wurtzite AlN (space group P63mc), +2% uniaxial strain along [11-20], other dimensions held / HSE06@PBE / calculated E<sub>g</sub>^dir 5.147 eV; vs lab value: unstrained AlN (wurtzite, P63mc): band gap = 6.2 eV (298 K)
Mo<sub>4</sub>S<sub>4</sub>SeTe<sub>3</sub> (space group Pm, No. 6) / PET-OMat-S+D3(BJ) (machine-learned potential) (remark: without LO-TO splitting) / highest-frequency Γ mode without LO–TO splitting 421 1/cm
HfC (space group P6<sub>3</sub>/mmc, No. 194), input structure: wurtzite (B4) / PBEsol / calculated energy band gap 0.00 eV
ZrSnS<sub>4</sub>, freestanding sheet / revPBE / ionization potential (IP) 6.48 eV
10H-ZnS (space group P63mc), +4.5% uniaxial strain along [0001] / GLLB-SC / calculated E<sub>g</sub>^dir 3.135 eV; vs lab value: unstrained ZnS (sphalerite, F-43m): band gap = 3.6 eV
Pb<sub>4</sub>SnSe<sub>5</sub> (space group I4/mmm, No. 139), -3% (001) biaxial strain / PBEsol / calculated energy band gap 0.00 eV
ordered PbS<sub>0.5</sub>Se<sub>0.5</sub> (space group R-3m, No. 166) / PBE / calculated energy band gap 0.22 eV; vs lab value: PbS0.5Se0.5 (alloy, Fm-3m): band gap = 0.33 eV (300 K)
Co<sub>2</sub>CuSn (space group F-43m, No. 216), at 1.5 gigapascals / optB86b-vdW / calculated energy band gap 0.00 eV